Computed values

[GGA-PBE] HfY2GeO7 (space group Cm), at 5 GPa: unit-cell edge length a = 25.83 Å, unit-cell parameter b = 3.606 Å, c-axis lattice parameter = 5.820 Å, ρ = 6.651 g/cm^3, mean nearest-neighbour distance = 1.974 Å
[GGA-PBE] BaMnPBi (space group I-4m2), on the lattice of BaMnPSb: DOS near EF (about ±0.2 eV) = 0.517 states/eV per atom, maximum local spin moment = 3.692 μB
[TPSS] RuZrSr2O6 (space group I4/m) (remark: doubtful: it includes the strain energy of another functional's geometry): formation energy from the elements = -2.61 eV atom⁻¹
[GGA-PBE] Sn2CdMgO6 (space group R3), +4.5% uniaxial strain along [0001], other dimensions held: directional harmonic mean hole mass ⟨1/mh*⟩⁻¹ = 2.330 m₀
[GGA-PBEsol] MnS2 (space group Pnnm), +1.5% uniaxial strain along [100] (remark: doubtful): DOS near EF (about ±0.2 eV) = 0.268 states/eV per atom
[r²SCAN] CoMo3 (space group Pm-3n): total magnetic moment per atom = 0.56 μB/atom
[GW (G0W0@PBE)] TiSiN2O (space group Cc): theoretical electronic band gap = 4.36 eV
[CHGNet 0.3.0 (machine-learned potential)] TaLiO3 (space group R-3c), +1% uniaxial strain along [0001]: mean atomic volume = 11.0 Å^3/atom; vs expt.: unstrained TaLiO3 (R3c): volume 10.57 Å³/atom (293 K, diffraction)